With BEEF-vdW, we obtain for BaMgF4 [Cmc21] a calculated minimum direct band gap of 7.12 eV. In the lab, it shows an optical gap of 9.5 eV (absorption onset from transmission and excitation spectra).

With PBE+D3, we obtain for trigonal Mn<sub>2</sub>SrAs<sub>2</sub> [P-3m1, no. 164] (remark: in its own antiferromagnetic order) a net spin moment of 0.00 Bohr magnetons per atom.

Calculations on Cu3SbSe3 [Pnma] (on the r2SCAN structure) with PBE0 yield a calculated minimum direct band gap of 2.16 eV.

Calculations on Lu2O3 [Ia-3] with MS2 yield an orientation-averaged shear modulus G of 72.8 GPa, an isotropic Young's modulus of 190 GPa, an isotropic Poisson ratio ν of 0.304, a second-order elastic constant C<sub>11</sub> of 243 GPa, a second-order elastic constant C<sub>12</sub> of 120 GPa and a second-order elastic constant C<sub>13</sub> of 120 GPa. In the lab, it shows a shear modulus of 69.31 GPa (Mn2O3 type, polycrystal, 293 K, 96% dense, resonance), a Young's modulus of 200 GPa (ceramic) and a Poisson's ratio of 0.287 (polycrystal, 95.7% dense, 293 K, sonic resonance).

With r²SCAN0, we obtain for CuSiO3·H2O [R-3] a net spin moment of 0.12 Bohr magnetons per atom.

With revPBE, we obtain for olivine lithium magnesium orthophosphate a static dielectric constant of 8.8. Measurements on LiMgPO4 (Pnma) find a static permittivity of 6.4 (ceramic, sintered at 950 °C).

Calculations on orthorhombic Re<sub>2</sub>P [Pnma, no. 62] with r²SCAN+D3 yield a compression modulus of 326 GPa. In the lab, it shows a bulk modulus of 304 GPa (powder).

With r²SCAN, Reuss's bound at 300 K, we obtain for pyrite-type manganese disulphide a compression modulus of 63 GPa. Measurements on MnS2 (Pa-3) find a bulk modulus of 65.9 GPa (pyrite, powder, 300 K, synchrotron XRD in diamond anvil cell).

Calculations on chalcopyrite AgAlS2 [I-42d] with revPBE+D3 yield an a-axis lattice constant of 5.688 Å and a cell parameter along the c axis of 10.154 Å. As measured, it has a = 5.707, c = 10.28 Å (chalcopyrite, 298 K).

Calculations on xenotime holmium orthophosphate with rev-vdW-DF2 yield a volume of 11.9 Å3/atom. Experimentally, it has a volume of 11.86 Å³/atom (diffraction).

With LAK, we obtain for half-Heusler BiPdLa an a-axis lattice constant of 7.082 Å. Experimentally, it has a = 6.82 Å.

Calculations on Ca2InNbO6 [P21/c] (on the r2SCAN+D4 structure) with DFT (r2SCAN) yield an ion-clamped dielectric constant of 4.38.

With G₀W₀@r²SCAN, plus r²SCAN's shift by spin-orbit coupling, we obtain for AgTe [Pnma] (on the r2SCAN+rVV10 structure) a calculated minimum direct band gap of 0.72 eV. As measured, AgTe (Pnma) has a band gap of 0.73 eV (orthorhombic).

With hybrid DFT (HSE06), we obtain for α-caesium chloride [Pm-3m, no. 221] an orientation-averaged shear modulus G of 8.43 GPa, an isotropic Young's modulus of 21.4 GPa, an isotropic Poisson ratio ν of 0.272, a second-order elastic constant C<sub>11</sub> of 34.4 GPa, a second-order elastic constant C<sub>12</sub> of 6.3 GPa and a second-order elastic constant C<sub>13</sub> of 6.3 GPa. As measured, it has a shear modulus of 10.1 GPa (298 K, Hill average of single-crystal elastic constants, ultrasonic), a Young's modulus of 25 GPa (cubic, polycrystal, 293 K), a Poisson's ratio of 0.264 (isotropic value compiled from measured elastic data), a C11 of 36.83 GPa (single crystal, 286 K) and a C12 of 9 GPa.

Calculations on Heusler Mn2VGa [Fm-3m] with r²SCAN0 yield a volume of 15.3 Å3/atom. Measurements on it find a volume of 14.15 Å³/atom (diffraction).

Calculations on NdTe2 [P4/nmm] with AM05 yield an a-axis lattice constant of 4.433 Å and a cell parameter along the c axis of 9.067 Å. As measured, it has a = 4.413, c = 9.026 Å (diffraction).